According to r2SCAN, Fe₂PdMn (space group P3m1, No. 156) (+1% biaxial strain in the (0001) plane) (remark: not the ground state) has a N(E) within ~0.2 eV of EF of 0.873 states/eV per atom, an average band velocity magnitude at EF of 2.817 10⁵ m/s, a spin polarization near the Fermi level of -66.20 % and a maximum spin magnetic moment on a single atom of 3.409 μB. At the PBE level, bcc Fe shows a N(E) within ~0.2 eV of EF of 0.970 states/eV per atom, an average band velocity magnitude at EF of 3.932 10⁵ m/s, a spin polarization near the Fermi level of 45.84 %, a c11 of 279.7 GPa, a c12 of 149.5 GPa and a c44 of 98.75 GPa. When Fe (Im-3m) is measured, the C11 is 226 GPa (α, 298 K), the C12 is 141 GPa (α, single crystal) and the C44 is 118 GPa (bcc, single crystal, 298 K). According to PBE, Ni₄N (space group P4̄3m, No. 215) (+2% biaxial strain in the (001) plane, other dimensions held) has a N(E) within ~0.2 eV of EF of 0.959 states/eV per atom, a total energy per atom referenced to zero strain of 8.439 meV/atom and a half-trace of the in-plane stress tensor (compression negative) of 6.324 GPa. At the SCAN level, Ga₃Al (space group P4/mmm, No. 123) shows a N(E) within ~0.2 eV of EF of 0.344 states/eV per atom. According to revPBE, C15 SrPd2 (space group Fd-3m) (on the lattice of SrRh2) has a N(E) within ~0.2 eV of EF of 0.442 states/eV per atom. According to r2SCAN, a sheet of TaMoTe4 has a N(E) within ~0.2 eV of EF of 0.621 states/eV per atom. According to PBEsol, Pd4PtGe (space group P-6m2) has a N(E) within ~0.2 eV of EF of 0.810 states/eV per atom. According to PBEsol, CoAl (space group P213) (-1% uniaxial strain along [001]) has a N(E) within ~0.2 eV of EF of 0.769 states/eV per atom, a total energy per atom referenced to zero strain of 0.970 meV/atom and a σ (uniaxial, tension positive) of -2.619 GPa. At the r2SCAN level, Ta₃W₃N₄ (space group P4mm, No. 99) (+0.5% uniaxial strain along [110]) shows a N(E) within ~0.2 eV of EF of 0.275 states/eV per atom, a total energy per atom referenced to zero strain of 0.531 meV/atom and a σ (uniaxial, tension positive) of 3.046 GPa. According to SCAN, Si₃GeSn₂ (space group Imm2, No. 44) (+1.6% uniaxial strain along [001]) has a N(E) within ~0.2 eV of EF of 0.057 states/eV per atom, a total energy per atom referenced to zero strain of 1.881 meV/atom and a σ (uniaxial, tension positive) of 1.439 GPa. At the PBE+D3(BJ) level, Cs2LiAsI6 (space group P4/mmm) (+3% biaxial strain in the (001) plane) shows a N(E) within ~0.2 eV of EF of 0.405 states/eV per atom. According to r2SCAN+rVV10, WSnSe4 (space group P3m1) has a N(E) within ~0.2 eV of EF of 0.246 states/eV per atom. At the PBE level, WSi (space group P6̄m2, No. 187) shows a N(E) within ~0.2 eV of EF of 0.332 states/eV per atom and an average band velocity magnitude at EF of 4.871 10⁵ m/s. At the LDA level, FeNi₂O₃ (space group P3̄m1, No. 164) shows a N(E) within ~0.2 eV of EF of 1.259 states/eV per atom, a spin polarization near the Fermi level of -41.37 % and a maximum spin magnetic moment on a single atom of 3.564 μB. At the vdW-DF level, NiSn4 (space group Ccce) (remark: doubtful) shows a N(E) within ~0.2 eV of EF of 0.456 states/eV per atom. At the LDA (VWN) level, IrFe₃ (space group Cmmm, No. 65) (at 4 GPa) shows a N(E) within ~0.2 eV of EF of 1.105 states/eV per atom, an average band velocity magnitude at EF of 2.961 10⁵ m/s, a spin polarization near the Fermi level of -8.67 % and a maximum spin magnetic moment on a single atom of 2.592 μB. At the PBEsol level, InS (space group Fm-3m) shows a N(E) within ~0.2 eV of EF of 0.486 states/eV per atom. At the LDA level, Cd₃Al (space group P4/mmm, No. 123) (on the lattice of Ga3Al) shows a N(E) within ~0.2 eV of EF of 0.350 states/eV per atom. At the PBEsol level, SnMoO₄F₂ (space group Pmmm, No. 47) shows a N(E) within ~0.2 eV of EF of 0.229 states/eV per atom. At the PBEsol level, CsGaSeTe (space group Pmm2, No. 25) shows a N(E) within ~0.2 eV of EF of 0.175 states/eV per atom and an average band velocity magnitude at EF of 3.376 10⁵ m/s. At the PBE level, NbN (space group Fm3̄m, No. 225) (at 12 GPa) shows a N(E) within ~0.2 eV of EF of 0.437 states/eV per atom and an average band velocity magnitude at EF of 8.752 10⁵ m/s. According to r2SCAN, Ti₆BSi₂ (space group P6̄2m, No. 189) (+1% biaxial strain in the (0001) plane) has a N(E) within ~0.2 eV of EF of 0.567 states/eV per atom. At the AM05 level, Au₃CdSn (space group P3m1, No. 156) (+1.2% shear strain between [11-20] and [0001]) shows a N(E) within ~0.2 eV of EF of 0.288 states/eV per atom. According to PBEsol, CoNi₂Cu (space group Cmmm, No. 65) has a N(E) within ~0.2 eV of EF of 1.296 states/eV per atom, an average band velocity magnitude at EF of 2.314 10⁵ m/s, a spin polarization near the Fermi level of -74.02 % and a maximum spin magnetic moment on a single atom of 1.822 μB. According to r2SCAN+rVV10, Ta₂Nb₂MoC₅ (space group Imm2, No. 44) has a N(E) within ~0.2 eV of EF of 0.412 states/eV per atom. According to PBE, TiTaRe₂ (space group Pmmm, No. 47) (+2% biaxial strain in the (010) plane) has a N(E) within ~0.2 eV of EF of 0.512 states/eV per atom. At the LDA level, CdVO₂S (space group P4/mmm, No. 123) shows a N(E) within ~0.2 eV of EF of 0.471 states/eV per atom, a spin polarization near the Fermi level of 26.56 % and a maximum spin magnetic moment on a single atom of 0.429 μB. At the r2SCAN level, rocksalt YS shows a N(E) within ~0.2 eV of EF of 0.440 states/eV per atom, an average band velocity magnitude at EF of 9.024 10⁵ m/s, an isotropic shear modulus μ (Hill approximation) of 49.65 GPa, an E_VRH of 127.8 GPa, a c11 of 245.8 GPa and a c12 of 27.45 GPa. As measured, YS (Fm-3m) has a shear modulus of 48.9 GPa (from the elastic constants, on a single crystal), a Young's modulus of 125.5 GPa (single crystal, isotropic average of ultrasonic single-crystal elastic constants), a C11 of 250 GPa and a C12 of 20 GPa. At the PBE level, Pd3HgCd3Sn (space group Pm) shows a N(E) within ~0.2 eV of EF of 0.331 states/eV per atom. At the PBE level, Zr₃P₂S₃ (space group P6̄2m, No. 189) (-0.5% uniaxial strain along [0001]) shows a N(E) within ~0.2 eV of EF of 0.195 states/eV per atom, a total energy per atom referenced to zero strain of 0.219 meV/atom and a σ (uniaxial, tension positive) of -0.637 GPa. At the r2SCAN level, Fe₂Co₃Ni₃ (space group P4̄m2, No. 115) (+1% biaxial strain in the (001) plane) shows a N(E) within ~0.2 eV of EF of 0.584 states/eV per atom, a spin polarization near the Fermi level of -57.87 % and a maximum spin magnetic moment on a single atom of 2.955 μB. According to r2SCAN, HfW₂MoN₄ (space group P3̄m1, No. 164) has a N(E) within ~0.2 eV of EF of 0.333 states/eV per atom.